orthorhombic KLiHfN2 (Pmm2), neutral Hf-site vacancy (V_Hf), pure-element reservoirs, 30-atom supercell; DFT (PBEsol) (remark: doubtful: it includes the strain energy of another functional's geometry); ΔE_f 10.6 eV
trigonal ZrPCl (P3m1); GLLB-SC; calculated minimum vertical band gap 3.176 eV
tetragonal Fe2Co3Ni3 (P4mm); DFT (PBEsol); density of electronic states g(E) within roughly 0.4 eV on either side of the Fermi level 0.927 states/eV per atom; spin polarisation of the electronic states near the Fermi level -43.40 %; largest local spin magnetic moment μ_spin 2.689 Bohr magnetons
orthorhombic K2Se3 (Cmc21); r2SCAN+D3(BJ); V/N 30 Å^3/atom [measured: volume 30.89 Å³/atom (diffraction)]
orthorhombic NiRu3GeSi (Pmn21); DFT (PBEsol); V/N 13 Å^3/atom
tetragonal RhPb2 (I4/mcm), (101)-oriented surface, film thickness 8.8 Å; DFT (PBEsol); work function φ 4.1 eV
monoclinic ScAl3N4 (Cm), Mg on the Sc site (Mg_Sc) (site 2 of 2), 1 of 4 replaced; MACE-MPA-0 (machine-learned potential); ΔE_sub 1.9 eV
monoclinic TiGeSi (C2/c), (001)-oriented surface, film thickness 4.3 Å; r2SCAN meta-GGA; density of electronic states g(E) within roughly 0.2 eV on either side of the Fermi level 0.550 states/eV per atom
cubic RbBH4 (F-43m), (001)-oriented surface, film thickness 17.4 Å; PBE+D3; ionization potential 6.6 eV
cubic Mg3Sc (Pm-3m), (111)-oriented surface, film thickness 5.2 Å; WC (remark: doubtful: it includes the strain energy of another functional's geometry); surface energy σ 0.9 J m-2
rhombohedral InGaSeTe (R3m), freestanding sheet, thickness of 2 layers; HSE06@PBE; calculated E_gap 1.7 eV
NbO2, freestanding sheet, with +1% equibiaxial strain applied in the sheet plane; r2SCAN meta-GGA (remark: doubtful); density of electronic states g(E) within roughly 0.4 eV on either side of the Fermi level 0.579 states/eV per atom
rutile HfO2 (P42/mnm), (001) surface, 11.2 Å film; DFT (PBEsol); average distance from each atom to its closest neighbor 2.008 Å; height difference between the highest and lowest nuclei in the film 9.644 Å; minimum interatomic distance 1.935 Å
bcc Mo, (110)-oriented surface, film thickness 8.9 Å; optB86b-vdW; density of electronic states g(E) within roughly 0.2 eV on either side of the Fermi level 0.980 states/eV per atom
rhombohedral CSi3 (R3m), (11-20)-oriented surface, film thickness 6.8 Å; PBE+D3 (remark: doubtful: it includes the strain energy of another functional's geometry); surface energy σ 1.1 J m-2
trigonal SnPt3S2Se6 (P3m1), P on the Se site (P_Se) (site 6 of 6), 1 of 24 replaced; DFT-LDA; density of electronic states g(E) within roughly 0.4 eV on either side of the Fermi level 0.179 states/eV per atom